Calculated properties

formula	space group	case	measured	method	remark	calculated smallest valence-to-conduction band gap at the same k-point [eV]
ReSTe	F4̄3m	(001)-plane biaxial strain: +1.5%	-	r²SCAN	doubtful: the gap is so narrow that the bands may be crossed or inverted	0.649
Mg2PCl	R3m	-1.2% biaxial strain in the (0001) plane	-	HSE06@PBE	-	1.008
In₃GaPAs₃	Pmm2	(001)-plane biaxial strain: -1%	-	PBEsol+D3	doubtful: the gap is so narrow that the bands may be crossed or inverted	0.072
Bi2Te2Se	R-3m	-4.5% biaxial strain in the (0001) plane, other dimensions held	unstrained Bi2Te2Se (R-3m): band gap = 0.29 eV (maximum of Bi2Te3-Bi2Se3 alloy series, near this composition)	PBE+D3(BJ)	doubtful: the gap is so narrow that the bands may be crossed or inverted	0.116
ordered Si₂.₅Ge₀.₅N₄	Pm	(001)-plane biaxial strain: +1%	-	PBE0@PBE	-	6.259
In3Al2GaP3As3	Cm	-2% uniaxial strain along [001]	-	HSE06@PBE	-	1.785
zirconium germanate	Cmmm	-	-	GW (G0W0@PBEsol)	-	2.898
titanium ruthenium oxide (TiRuO₃)	R3̄	-	-	GW (G0W0@PBE)	-	1.143
LiGaS2	P-3m1	-1.5% biaxial strain in the (0001) plane	unstrained LiGaS2 (orthorhombic Pna21): band gap = 4.15 eV (single crystal, optical absorption)	GGA-PBE	-	2.010
tetragonal K2SnBr6	P4/mnc	+2.4% biaxial strain in the (001) plane, other dimensions held	-	PBE0@PBE	-	3.381
yttrium thallium bromide (YTlBr₄)	Cmmm	under uniaxial strain of +1.5% in the [001] direction	-	HSE06@PBE	-	4.006
zirconium tin oxide (ZrSnO₄)	-	two-dimensional structure	-	AM05	-	2.771
Sn₂Ge₂Se₃Te	Pm	-	-	HSE06@PBE	-	1.105
delafossite copper aluminum oxide	R3̄m	(0001)-plane biaxial strain: +0.8%	-	r²SCAN	-	2.921
LaH₂F	P6/mmm	under uniaxial strain of +0.8% in the [112̄0] direction	-	HSE06@PBE	-	3.245
thallium tin fluoride (Tl₂SnF₆)	P3̄m1	-	-	GGA-PBEsol	-	3.876
epsilon-iron monosilicide	P2₁3	-	smallest direct gap = 0.07 eV (cubic FeSi (B20), single crystal, 7 K, spectroscopic ellipsometry)	DFT-LDA	doubtful: the gap is so narrow that the bands may be crossed or inverted	0.144
Ge4SSe3	Pm	-	-	GGA-PBE	-	0.978
Mg4PbSiO8	F-43m	+1% biaxial strain in the (111) plane	-	HSE06@PBE	-	3.317
BaSrZrGeO₆	F4̄3m	-	-	PBE0@PBE	-	6.836
MgCdSTe	P3m1	(0001)-plane biaxial strain: +3%	-	GGA-PBE	-	0.669
lead sulfide	-	two-dimensional structure, with the lattice vectors of SnS	-	HSE06@PBE	-	2.010
cadmium metastannate	R32	-	CdSnO3 (Pnma): band gap = 3.0 eV (powder)	GGA-PBEsol	-	0.452
YNbO4	P-4m2	-	YNbO4 (C2/c): band gap = 4.1 eV	SCAN	-	2.623